Q: What does BEEF-vdW give for Sc2Co (I4/mcm)?
A: The lattice constant a is 6.303 Å and the c-axis length is 5.637 Å.
In the lab, it shows a = 6.374, c = 5.616 Å (CuAl2 type).

Task: estimate the r²SCAN result for iseite (Mn2Mo3O8).
Answer: lattice constant a 5.782 Å and c-axis length 10.231 Å
Measurements on Mn2Mo3O8 (P63mc) find a = 5.799, c = 10.268 Å (diffraction).

Q: What does r2SCAN+D4 give for orthorhombic potassium chromate(VI) (Pnma)?
A: The lattice constant a is 7.608 Å, the unit-cell parameter b is 5.817 Å and the c-axis length is 10.301 Å.
Experimentally, it has a = 5.92 Å (oP28, on the paper's own axes).

Task: estimate the r²SCAN result for Heusler Ru2MnGe.
Answer: lattice constant a 5.971 Å
As measured, it has a = 5.985 Å (powder).

Q: What does optB86b-vdW give for A15 niobium-germanium (Pm-3n)?
A: The lattice constant a is 5.131 Å.
Experimentally, Nb3Ge (Pm-3n) has a = 5.133 Å (A15).

Task: estimate the GGA-PBE result for orthorhombic AgVO2(IO3)2 (Pccn).
Answer: lattice constant a 10.790 Å, unit-cell parameter b 18.996 Å and c-axis length 14.182 Å

Q: What does r2SCAN+rVV10 give for orthorhombic PbBi2S4 (Pnma)?
A: The lattice constant a is 11.846 Å, the unit-cell parameter b is 4.062 Å and the c-axis length is 14.552 Å.
In the lab, PbBi2S4 (Pnma) shows a = 11.802, b = 4.076, c = 14.569 Å (diffraction, on the paper's own axes).

Task: estimate the vdW-DF3-opt2 result for NaYbP2S6 (P-1).
Answer: lattice constant a 6.832 Å, unit-cell parameter b 7.076 Å, c-axis length 9.050 Å, α 87.88 degrees, β angle 87.33 degrees and lattice angle γ 89.10 degrees